DFT results

tetragonal CuCaTl2Cl6 (space group P4/mmm)
functional: r2SCAN+rVV10
volume: 26.1 Å³/atom

trigonal Sr3OS2 (space group P-3m1)
functional: r2SCAN meta-GGA
volume: 23.8 Å³/atom

rhombohedral Pd2RhRu (space group R3m)
functional: r2SCAN meta-GGA
volume: 14.3 Å³/atom

rhombohedral PtLa2Sr (space group R3m)
functional: r2SCAN meta-GGA
volume: 40.6 Å³/atom

FrGdS2 (space group R-3m)
functional: r2SCAN+rVV10
volume: 30.1 Å³/atom

tetragonal Co2NdB2 (space group I4/mmm)
functional: r2SCAN meta-GGA
volume: 12.6 Å³/atom
experiment: Co2NdB2 (P-1): volume = 12.69 Å³/atom (300 K, diffraction)

triclinic C9H12Cu2N8O3 (space group P-1)
functional: r2SCAN+rVV10
volume: 9.8 Å³/atom

TlAgCu2F8 (space group I422)
functional: r2SCAN meta-GGA
volume: 12.8 Å³/atom

tetragonal CdPd2Pr2 (space group P4/mbm)
functional: r2SCAN meta-GGA
volume: 24.1 Å³/atom

monoclinic BaPaP2O8 (space group C2/c)
functional: r2SCAN meta-GGA
volume: 13.4 Å³/atom

Cs3Y2ScS6 (space group C2/m)
functional: r2SCAN+rVV10
volume: 27.6 Å³/atom

orthorhombic Pb2SrRaO6 (space group Pmc2_1)
functional: r2SCAN meta-GGA
volume: 15.6 Å³/atom

tetragonal FeMgGe4 (space group I4/mcm)
functional: r2SCAN meta-GGA
volume: 16.4 Å³/atom

tetragonal ZnAu2Cu (space group P4/mmm)
functional: r2SCAN meta-GGA
volume: 15.0 Å³/atom

monoclinic C2H8BiGeNS4 (space group P2_1)
functional: r2SCAN+rVV10
volume: 13.7 Å³/atom

triclinic C13H10F2N2O3 (space group P-1)
functional: r2SCAN+rVV10
volume: 9.7 Å³/atom

Sr(ClO3)2 (space group Fdd2)
functional: r2SCAN meta-GGA
volume: 15.1 Å³/atom

tetragonal Al3Ga5Sr2 (space group P-4m2)
functional: r2SCAN meta-GGA
volume: 21.4 Å³/atom

monoclinic V2Cr3CsSe8 (space group C2/m)
functional: r2SCAN meta-GGA
volume: 22.1 Å³/atom

tetragonal Pt12Mg3Sc (space group P4/mmm)
functional: r2SCAN meta-GGA
volume: 15.3 Å³/atom

UPtGa5 (space group P4/mmm)
functional: r2SCAN meta-GGA
volume: 18.4 Å³/atom

La2NiScSe5 (space group Cmc21)
functional: r2SCAN meta-GGA
volume: 23.7 Å³/atom

monoclinic Cr2PdAg2O6 (space group C2/m)
functional: r2SCAN+U
volume: 13.1 Å³/atom

Y3CuAu2Cd2In (space group Amm2)
functional: r2SCAN meta-GGA
volume: 21.9 Å³/atom

La3CSe2 (space group Fddd)
functional: r2SCAN+rVV10
volume: 25.7 Å³/atom

orthorhombic Sn2YCa (space group Amm2)
functional: r2SCAN meta-GGA
volume: 28.6 Å³/atom

monoclinic PuCoSrO5 (space group C2/c)
functional: r2SCAN+U
volume: 15.2 Å³/atom

tetragonal SnCuPt6 (space group P4/mmm)
functional: r2SCAN meta-GGA
volume: 15.4 Å³/atom

rhombohedral UYCl6 (space group R-3)
functional: r2SCAN+U
volume: 30.2 Å³/atom

AmZn3P3 (space group Cmcm)
functional: r2SCAN meta-GGA
volume: 19.5 Å³/atom

tetragonal Bi4Ag3SrBa2 (space group P-4m2)
functional: r2SCAN+rVV10
volume: 31.7 Å³/atom

cubic SnPdRhHf (space group F-43m)
functional: r2SCAN meta-GGA
volume: 17.2 Å³/atom